DFT results

Formula & Space group & Case & Method & Remark & Result & experimental value \\
\hline
ZnMnTe$_2$ & R3m, #160 & - & PBEsol & not the ground state & calculated density 5.345 g/cc; mean nearest-neighbour (NN) spacing 2.651 angstrom; lattice parameter along the a axis 4.350 angstrom; lattice constant c 21.36 angstrom; mean distance between the manganese site and the 4 closest atoms 2.683 angstrom & - \\
CrCsP$_2$Te$_7$ & C2, #5 & - & PBE & doubtful: the gap is so narrow that the bands may be inverted & hole effective mass (harmonic mean over directions) 0.909 m_e & - \\
MgPbSeTe & R3m, #160 & - & PET-MAD-S 1.6 (machine-learned potential) & - & lowest zone-centre optic mode frequency (negative when imaginary) 57.52 cm-1 & - \\
Al$_2$NP & P3m1, #156 & -2.4% equibiaxial strain in (0001) & PBEsol & - & mean atomic volume 14 A^3/atom & - \\
Mg2HfTiO6 & Fm-3m & - & r²SCAN+rVV10 & - & conduction-band effective mass 0.32 m_e & - \\
Ag$_2$FBr & Amm2, #38 & pressurized to 12 GPa & PBEsol & - & mean atomic volume 16 A^3/atom & - \\
Cs2LiGaCl6 & P4/mmm & - & PET-OMat-S (machine-learned potential) & - & bulk elastic modulus 18 GPa & - \\
2H epsilon-gallium monoselenide & - & uniaxial strain ε = +2.4% along [11-20] & PET-OMAD-S+D3(BJ) (machine-learned potential) & - & total energy per atom referenced to zero strain 3.292 meV atom⁻¹; uniaxial stress (tension positive) 1.914 GPa & - \\
B20 cobalt monosilicide & P2$_1$3, #198 & (111) biaxial strain, ε$_∥$ = +1.5%, ε$_⊥$ = 0 & GFN1-xTB (tight binding) & without LO-TO splitting & highest phonon wavenumber at q = 0 (without LO–TO splitting) 387 cm-1 & unstrained CoSi (B20 cubic, P213): highest zone-centre phonon 423.4 cm⁻¹ (single crystal, 40 K, inelastic neutron scattering) \\
Ti$_2$LuScO$_6$ & P-3m1, #164 & - & PBE & - & density of states N(E) averaged over approximately E$_F$ ± 0.2 eV 0.499 states/eV per atom; near-E$_F$ spin polarization 47.34 %; highest spin moment of any atom 0.250 Bohr magnetons & - \\
Zr$_3$HfO$_8$ & P-4m2, #115 & - & HSE06@PBE & - & theoretical smallest direct gap 6.162 eV & - \\
Co$_2$VTiSi$_2$ & Pmn2$_1$, #31 & +1.5% equibiaxial strain in (001) & PBE & - & mean atomic volume 13 A^3/atom & - \\